First-principles data

| formula | space group | case | functional | result | experimental value |
|---|---|---|---|---|---|
| ordered Zr$_{0.5}$Ti$_{0.5}$Se$_2$ | P2/m | - | r2SCAN+rVV10 | unit cell dimension a 6.122 angstrom; b lattice parameter 3.679 angstrom; lattice parameter c 6.375 angstrom; crystal density 5.262 g/cm3; mean NN distance 2.595 angstrom; interaxial angle β in the conventional cell 90.04 degrees | - |
| C15b MgLaNi$_4$ | - | - | r²SCAN | unit cell dimension a 7.073 angstrom; crystal density 7.471 g/cm3; mean NN distance 2.619 angstrom; min. Mg–1NN distance 2.928 angstrom; distance from magnesium to the furthest atom in its first coordination sphere 3.063 angstrom | a = 7.179 Å (MgCu4Sn type) |
| Cs2SiF6 | Fm-3m | -1% biaxial strain in the (111) plane | HSE06 | unit cell dimension a 8.978 angstrom; crystal density 3.745 g/cm3; mean NN distance 2.032 angstrom; min. Si–1NN distance 1.697 angstrom; distance from silicon to the furthest atom in its first coordination sphere 1.697 angstrom; perpendicular strain ε$_⊥$ along the (111) normal 0.980 % | unstrained Cs2SiF6 (Fm-3m): a = 8.864 Å (single crystal, 200 K, single-crystal X-ray diffraction) |
| ZrVN$_2$ (zirconium vanadium nitride) | P3m1 | under biaxial strain of +2% in the (0001) plane | r²SCAN | unit cell dimension a 3.192 angstrom; lattice parameter c 14.48 angstrom; crystal density 6.635 g/cm3; mean NN distance 2.178 angstrom; min. Zr–1NN distance 2.228 angstrom; distance from zirconium to the furthest atom in its first coordination sphere 2.290 angstrom | - |
| Ge4Si7C | P3m1 | - | r²SCAN | unit cell dimension a 3.790 angstrom; lattice parameter c 18.65 angstrom; crystal density 3.572 g/cm3; mean NN distance 2.282 angstrom; min. C–1NN distance 2.016 angstrom; distance from carbon to the furthest atom in its first coordination sphere 2.255 angstrom | - |
| ordered Sn$_{0.2}$Ge$_{0.8}$Se$_{0.6}$Te$_{0.4}$ | I4mm | under biaxial strain of -2% in the (110) plane | r²SCAN | unit cell dimension a 4.109 angstrom; lattice parameter c 29.50 angstrom; crystal density 6.011 g/cm3; mean NN distance 2.666 angstrom; min. Ge–1NN distance 2.536 angstrom; distance from germanium to the furthest atom in its first coordination sphere 3.257 angstrom | - |
| TlGaO$_2$ (thallium gallium oxide) | Ima2 | - | HSE06 | unit cell dimension a 5.810 angstrom; b lattice parameter 8.083 angstrom; lattice parameter c 5.423 angstrom; crystal density 7.983 g/cm3; mean NN distance 2.041 angstrom | - |
| ordered Sn$_{0.5}$Ge$_{0.5}$O | P4/nmm | - | r2SCAN+rVV10 | unit cell dimension a 3.682 angstrom; lattice parameter c 9.100 angstrom; crystal density 6.012 g/cm3; mean NN distance 2.118 angstrom | - |